CABB double perovskite
functional: r²SCAN
V/N: 36.5 Å^3/atom

AlPSe4 (I-4, #82)
functional: GGA-PBEsol
V/N: 25.4 Å^3/atom

rock salt lead(II) telluride
functional: optB88-vdW
V/N: 35.8 Å^3/atom
lab value: volume = 33.61 Å³/atom (298 K, diffraction)

zinc-blende AlAs (F-43m), +1.5% uniaxial strain along [110]
functional: SevenNet-l3i5 (machine-learned potential)
V/N: 23.7 Å^3/atom
lab value: unstrained AlAs (F-43m): volume = 22.67 Å³/atom (diffraction)

CaF2 (calcium fluoride) (Fm-3m, #225)
functional: GGA-PBE
V/N: 14.0 Å^3/atom
lab value: volume = 13.59 Å³/atom (diffraction)

antiperovskite Ca3NGe
functional: PET-OMAD-S (machine-learned potential)
V/N: 21.5 Å^3/atom
lab value: volume = 21.53 Å³/atom (diffraction)

face-centered cubic metallic rhodium
functional: r2SCAN+rVV10
V/N: 13.7 Å^3/atom
lab value: volume = 13.75 Å³/atom (diffraction)

zinc blende boron arsenide, (111) biaxial strain, ε = +2.4%
functional: GGA-PBEsol
V/N: 14.2 Å^3/atom
lab value: unstrained BAs (F-43m): volume = 13.63 Å³/atom (diffraction)

In2SbP (P-4m2, #115)
functional: GGA-PBEsol
V/N: 29.8 Å^3/atom

half-Heusler ZrCoSb (F-43m, #216)
functional: GGA-PBEsol
V/N: 18.2 Å^3/atom

NaNCO (R3m, #160)
functional: vdW-DF
V/N: 14.9 Å^3/atom
lab value: volume = 13.93 Å³/atom (diffraction)

diamond (carbon), pressure: 12 GPa
functional: PET-OMat-S (machine-learned potential)
V/N: 5.6 Å^3/atom
lab value: C (Fd-3m) at ambient pressure: volume = 5.67 Å³/atom (293 K, diffraction)

2H-elemental silver, pressure: 3 GPa
functional: DFT-LDA
V/N: 15.7 Å^3/atom
lab value: Ag (P63/mmc) at ambient pressure: volume = 17.81 Å³/atom (diffraction)

TaNb (Pm-3m)
functional: GGA-PBEsol
V/N: 17.6 Å^3/atom

Pt (Fm-3m), at 1.5 GPa
functional: GGA-PBE
V/N: 15.5 Å^3/atom
lab value: Pt (Fm-3m) at ambient pressure: volume = 15.09 Å³/atom (diffraction)

zinc blende cadmium telluride, (001) biaxial strain, ε = +0.5%
functional: GGA-PBE
V/N: 36.0 Å^3/atom
lab value: unstrained CdTe (F-43m): volume = 34.01 Å³/atom (diffraction)

TiSiRu2 (P4/mmm, #123)
functional: GGA-PBEsol
V/N: 13.1 Å^3/atom

RuIr (P4/mmm, #123)
functional: GGA-PBEsol
V/N: 13.7 Å^3/atom

TiTaGe2 (P4/mmm, #123)
functional: MACE-MPA-0 (machine-learned potential)
V/N: 17.3 Å^3/atom

γ-Cu3Sn (Fm-3m, #225)
functional: GGA-PBEsol
V/N: 13.9 Å^3/atom
lab value: Cu3Sn (Cmcm): volume = 14.27 Å³/atom (293 K, diffraction)

TaVN (P3m1, #156)
functional: r²SCAN
V/N: 12.0 Å^3/atom

rock salt titanium mononitride (Fm-3m, #225)
functional: DFT-LDA
V/N: 9.1 Å^3/atom
lab value: volume = 9.51 Å³/atom (diffraction)

Ag2InAu (P4/mmm, #123)
functional: r²SCAN
V/N: 18.4 Å^3/atom

B2 LuAu
functional: CHGNet 0.3.0 (machine-learned potential)
V/N: 22.1 Å^3/atom
lab value: volume = 21.35 Å³/atom (diffraction)

RuAg (R-3m)
functional: r²SCAN
V/N: 15.2 Å^3/atom

AuCu3-type YPt3, (001) biaxial strain, ε = +2%
functional: GGA-PBE
V/N: 17.8 Å^3/atom
lab value: unstrained YPt3 (Pm-3m): volume = 16.93 Å³/atom (diffraction)

hcp cadmium metal (P63/mmc, #194), pressure: 4 GPa
functional: r²SCAN
remark: doubtful: the cell's symmetry or starting geometry may have kept it from a lower structure
V/N: 20.2 Å^3/atom
lab value: Cd (P63/mmc) at ambient pressure: volume = 21.59 Å³/atom (diffraction)

SrFe2As2 (Sr-122) (Fmmm, #69)
functional: GGA-PBEsol
V/N: 17.4 Å^3/atom
lab value: volume = 18.92 Å³/atom (diffraction)

Zn2SeTe (P-4m2, #115), (001) biaxial strain, ε = -2.4%
functional: GGA-PBEsol
V/N: 24.5 Å^3/atom

KO (potassium peroxide) (P63/mmc, #194)
functional: GGA-PBE
V/N: 19.0 Å^3/atom
lab value: KO (Cmce): volume = 19.10 Å³/atom (diffraction)

NiAs-type ScTe (P63/mmc), -2.4% uniaxial strain along [0001]
functional: r²SCAN
V/N: 25.7 Å^3/atom

zinc-blende InP (F-43m), +1.5% biaxial strain in the (001) plane
functional: GFN1-xTB (tight binding)
V/N: 27.0 Å^3/atom
lab value: unstrained InP (F-43m): volume = 25.41 Å³/atom (diffraction)